CaIrPtSi2 (No. 119) by GGA-PBEsol (remark: without LO-TO splitting) → highest zone-center phonon frequency 477 cm⁻¹
3R-CuInO2, +1.5% strain along [11-20], no Poisson relaxation by HSE06 hybrid DFT (remark: without LO-TO splitting) → highest zone-center phonon frequency 665 cm⁻¹ [measured: unstrained CuInO2 (3-layer polytype, R-3m): highest zone-centre phonon 678 cm⁻¹ (powder, Raman)]
AgCd2AlTe4 (No. 121), at p = 1.5 GPa by DFT-LDA (remark: without LO-TO splitting) → highest zone-center phonon frequency 314 cm⁻¹
Al4NAs3 (Amm2), +3% biaxial strain in the (010) plane, other dimensions held by r2SCAN meta-GGA (remark: without LO-TO splitting) → highest zone-center phonon frequency 538 cm⁻¹
HfTaSi (No. 46) by PET-OMat-S (machine-learned potential) (remark: without LO-TO splitting) → highest zone-center phonon frequency 383 cm⁻¹
Sr4GeS5 (No. 79), at p = 1 GPa by PET-OMat-S (machine-learned potential) (remark: without LO-TO splitting) → highest zone-center phonon frequency 254 cm⁻¹
K2MoF5 (No. 123) by GGA-PBEsol (remark: not the ground state; doubtful: two programs disagree under PBEsol; without LO-TO splitting) → highest zone-center phonon frequency 573 cm⁻¹
Heusler TiCo2Al, -1% strain applied along the [110] axis by r2SCAN meta-GGA (remark: without LO-TO splitting) → highest zone-center phonon frequency 361 cm⁻¹
CaC2 (No. 136) by r²SCAN+rVV10 (remark: without LO-TO splitting) → highest zone-center phonon frequency 1947 cm⁻¹ [measured: CaC2 (I4/mmm): highest zone-centre phonon 1860 cm⁻¹ (powder)]
Cu2GaBTe4 (I-4) by GGA-PBEsol (remark: without LO-TO splitting) → highest zone-center phonon frequency 491 cm⁻¹
ordered Hf0.5Zr0.5GeO4 (No. 119), +0.8% (100) biaxial strain by r2SCAN meta-GGA (remark: without LO-TO splitting) → highest zone-center phonon frequency 902 cm⁻¹
Fr2KBiH2F4 (No. 139) by r²SCAN+D4 (remark: without LO-TO splitting) → highest zone-center phonon frequency 1276 cm⁻¹